Simulation summary

- rock-salt SnTe (Fm-3m): OFR2 (remark: negative for an imaginary frequency, though too near zero to be told from a real one; without LO-TO splitting) highest optical phonon frequency at Γ -16 1/cm; vs expt.: zone-centre TO phonon 3.2 meV, or 25.8 cm⁻¹ (rock salt, 4 K)
- V3LiO8 (P2_1/m): PET-MAD, harmonic, on a structure that the potential relaxed and DFT didn't (remark: without LO-TO splitting) highest optical phonon frequency at Γ 1023 1/cm
- B1 AgF: revTPSS (remark: without LO-TO splitting) highest optical phonon frequency at Γ 195 1/cm; vs expt.: zone-centre TO phonon 176 cm⁻¹ (low temperature)
- ZnWO4 (P2/c): PBEsol, harmonic, on the crystal relaxed again in that (remark: without LO-TO splitting) highest optical phonon frequency at Γ 880 1/cm; vs expt.: highest zone-centre phonon 906.9 cm⁻¹ (wolframite, 298 K, highest Raman-active mode, Ag; infrared modes not listed, Raman spectroscopy)
- PbF2 (Fm-3m): r²SCAN (remark: without LO-TO splitting) highest optical phonon frequency at Γ 250 1/cm; vs expt.: highest zone-centre phonon 257 cm⁻¹ (300 K, Raman scattering)
- MoAg2O4 (Fd-3m): r2SCAN0 (remark: without LO-TO splitting) highest optical phonon frequency at Γ 937 1/cm; vs expt.: highest zone-centre phonon 872 cm⁻¹ (powder, 295 K, micro-Raman)
- cubic NbC: AM05 (remark: without LO-TO splitting) highest optical phonon frequency at Γ 545 1/cm; vs expt.: zone-centre TO phonon 17 THz (zone-centre optical mode, TO and LO not distinguished)
- Sn4As3 (R-3m): PBEsol, harmonic, on the crystal relaxed again in that (remark: without LO-TO splitting) highest optical phonon frequency at Γ 165 1/cm; vs expt.: Sn4As3 (R3m): highest zone-centre phonon 178 cm⁻¹ (single crystal, polarized Raman)
- TiS3 (P21/m): LDA (remark: without LO-TO splitting) highest optical phonon frequency at Γ 532 1/cm; vs expt.: highest zone-centre phonon 559 cm⁻¹ (Ag diatomic S-S stretch, Raman)
- antimonselite (Sb2Se3): revPBE (remark: it relaxed far from the starting structure; without LO-TO splitting) highest optical phonon frequency at Γ 228 1/cm; vs expt.: highest zone-centre phonon 213 cm⁻¹ (at 300 K, by Raman spectroscopy, on a single crystal)
- Si: vdW-DF3-opt2 (remark: without LO-TO splitting) highest optical phonon frequency at Γ 507 1/cm; vs expt.: highest zone-centre phonon 520 cm⁻¹ (diamond cubic, single crystal, micro-Raman)
- 1T-TiSe2: AM05 (remark: without LO-TO splitting) highest optical phonon frequency at Γ 297 1/cm